DFT results

MnSe (I-4m2), -3.6% biaxial strain in the (110) plane
functional: WC
largest spin moment on one atom: 3.872 μB
energy relative to the unstrained cell: 7.054 meV/atom
mean in-plane stress, positive in tension: -1.251 GPa

WSSe (P3m1), +1.5% uniaxial strain along [11-20], other dimensions held
functional: PBE+D3(BJ)
mean distance to the nearest neighbour: 2.461 Å
shortest distance from W to its first shell of neighbours: 2.411 Å
longest distance from W to its first shell of neighbours: 2.540 Å

cubic strontium nickel tungstate
functional: PBE0
net moment: 0.20 μB per atom

HfZrTi2N2 (P21), -2.4% biaxial strain in the (010) plane
functional: DFT-PBE
volume: 13.9 Å³ per atom

ScNbO4 (P-4m2)
functional: DFT-PBEsol
remark: without LO-TO splitting
top optical phonon: 659 cm⁻¹

CoFe (Cmmm), at 4 GPa
functional: DFT-PBEsol
net moment: 2.12 μB per atom
lab value: CoFe (ordered CsCl type, Pm-3m) at ambient pressure: saturation moment per atom = 2.5 μB (298 K, atomically ordered, approximate value)

cubic potassium niobium oxide
functional: GW (G0W0@PBE)
computed smallest direct gap: 2.985 eV

Ba$_2$ScSbO$_6$ (P4/mmm), P4/mmm order with 67% unlike pairs
functional: r²SCAN0
computed band gap: 5.05 eV
lab value: Ba2ScSbO6 (Fm-3m): band gap = 4.2 eV (powder, diffuse reflectance)

Na3ScF2Cl4 (I4/mmm)
functional: DFT-r2SCAN
remark: doubtful
mean electron mass: 2.56 electron masses

CdMn$_3$S$_4$ (P$\bar{3}$m1), at 1.5 GPa
functional: DFT-PBE
lattice constant a: 3.637 Å
lattice constant c: 12.17 Å
density: 4.830 g/cm³
mean distance to the nearest neighbour: 2.574 Å
mean distance from the S site to its 6 nearest neighbours: 2.594 Å

TaCuS$_2$ (P6$_3$mc), +3% biaxial strain in the (0001) plane
functional: PET-OMAD-S (machine-learned potential)
energy relative to the unstrained cell: 17.43 meV/atom
mean in-plane stress, positive in tension: 5.851 GPa

InGa$_3$Al$_2$N$_6$ (Cm)
functional: DFT-PBEsol
remark: doubtful: it includes the strain energy of another functional's geometry
energy of formation: -0.78 eV per atom